Computed values

trigonal Pd2HgSe3 (space group P-3m1) / PET-OMat-S (machine-learned potential) / cell volume per atom: 22.0 Å3/atom
tetragonal AlInSb2 (space group P-4m2), -0.75% uniaxial strain along [001] / DFT-LDA / cell volume per atom: 31.0 Å3/atom
hcp Co (space group P63/mmc) / RPBE / near-Fermi-level density of states (DOS, window half-width ≈ 0.2 eV): 0.942 states/eV per atom / average band velocity magnitude at EF: 3.204 10⁵ m/s / DOS spin polarization near EF: -68.56 % / maximum spin magnetic moment on a single atom: 1.723 μB [observed: ordered moment 1.71 μB (powder, for Co)]
CuPt-ordered InGaAs2 / vdW-DF-cx / cell volume per atom: 26.4 Å3/atom
tungsten ditelluride (WTe2), 2D sheet, -0.8% biaxial strain in its plane / Stillinger-Weber (force field) / minimum optical phonon frequency ω_min at the Γ point (imaginary modes negative): 111.2 cm-1
InAgSe (space group P4/mmm) / SevenNet-l3i5 (machine-learned potential) (remark: without LO-TO splitting) / highest optical phonon frequency at Γ: 145 cm-1
rhombohedral Mn2Ni4PbGa (space group R-3m) / GGA-PBEsol / ρ_calc: 10.02 g/cm^3 / mean distance to the closest neighbouring atom: 2.441 Å / cell parameter a: 4.130 Å / cell length c: 20.93 Å / ⟨dNN⟩ (Pb site, 14-fold coordination): 2.801 Å
PdF2 (space group I41/amd) / GGA-PBE / near-Fermi-level density of states (DOS, window half-width ≈ 0.2 eV): 0.707 states/eV per atom